| formula | space group | system | method | remark | theoretical band gap [eV] | lab value |
|---|---|---|---|---|---|---|
| Bi2SiTi4 | - | slab model of the (101) surface, about 9 Å thick, orientation given in the ordered crystal's axes, with zirconium in place of the outermost titanium | HSEsol | - | 0.00 | - |
| Ba2BiCa2SSb(1 0 0) slab | I4mm, No. 107 | 7.8 Å thin film | mBEEF | - | 0.00 | - |
| CaF6Mn(0 1 0) slab | C2/m, No. 12 | 14.3 Å thin film | DFT-HSE06 | - | 3.96 | - |
| Al6CuNiPt2 | P3m1, No. 156 | - | DFT-HSE06 | - | 0.00 | - |
| BaCoLa2(11-20) slab | P-3m1, No. 164 | 8.1 Å thin film | DFT-HSE06 | - | 0.00 | - |
| K2AgAuS2 | C2/m | (010) surface, 9.5 Å film | DFT-r2SCAN | - | 2.48 | - |
| AgCsSe4 | P212121, No. 19 | - | DFT-HSE06 | - | 2.01 | band gap = 1.63 eV (optical diffuse reflectance) |
| Co3NiRh2(11-20) slab | P3m1, No. 156 | 7.7 Å thin film | DFT-r2SCAN | - | 0.00 | - |
| HfN3Y2 | I4/mmm, No. 139 | - | rev-vdW-DF2 | - | 0.00 | - |
| CaO8P2Sr2 | R-3m, No. 166 | - | DFT-HSE06 | - | 7.42 | - |
| VB | Pnma | (001) surface, 4.3 Å film | DFT-HSE06 | - | 0.00 | bulk VB (Cmcm): band gap = 0 eV (metallic, no gap) |
| Ag2Ga9Mg3(0 1 0) slab | C2/m, No. 12 | 9.6 Å thin film | HSE12 | - | 0.00 | - |
| CaGaNi2 | P63/mmc, No. 194 | - | DFT-r2SCAN | - | 0.00 | - |
| CoNi2Zn(1 1 0) slab | P4/mmm, No. 123 | 7.1 Å thin film | PBEsol+DMFT | - | 0.00 | - |
| Pb2SrTe3 | P-3m1, No. 164 | - | HISS | - | 1.87 | - |
| AgBaPdZn(11-20) slab | R3m, No. 160 | 6.7 Å thin film | rev-vdW-DF2 | - | 0.00 | - |
| IrO8V2W | Imm2, No. 44 | - | DFT-HSE06 | doubtful | 0.79 | - |
| ZnNbF6 | Immm | - | BEEF-vdW | - | 0.00 | - |
| GaYZr2 | Cmcm, No. 63 | - | DFT-HSE06 | - | 0.00 | - |
| InBiO2 | - | (10-10) film, about 9 Å thick (on the ordered crystal's own axes), with As for the outermost Bi | HISS+SOC | - | 0.00 | - |
| BaRh2Zn | R3m | (11-20) surface, 8.7 Å film | DFT-PBEsol | - | 0.00 | - |
| Br6CsPbTl | P312, No. 149 | - | DFT-HSE06 | - | 2.42 | - |
| BiSbSe3 | Pmn21, No. 31 | freestanding sheet, 2-layer | HSE06+D3(BJ) | - | 1.25 | - |
| NbRu5Ti4(1 1 0) slab | P4/mmm, No. 123 | 8.7 Å thin film | DFT-PBEsol | - | 0.00 | - |
| Ta3Mo | P4/nmm | (001) surface, 13.0 Å film | HSE12s | - | 0.00 | - |
| AlCl3 | R-3, No. 148 | - | optB88-vdW | - | 5.50 | - |
| IrSF | P3m1 | - | r²SCAN+D3(BJ) | - | 1.47 | - |
| Fe3As | Pm-3m | (111) surface, 6.2 Å film | HSEsol | - | 0.00 | - |
| Al3InP4 | Pmm2, No. 25 | - | DFT (LDA) | - | 1.36 | - |
| AlS2Sn(1 0 0) slab | I4/mcm, No. 140 | 3.9 Å thin film | DFT-HSE06 | - | 0.00 | - |
| CoPS | Pca21 | (100) surface, 10.7 Å film | DFT-PBEsol | - | 0.15 | bulk CoPS (pyrite-type derivative, tetragonal): band gap = 0.4 eV (298 K) |
| Sc3NiC4 | Immm | - | WC | - | 0.00 | band gap = 0 eV (a metal, no gap) |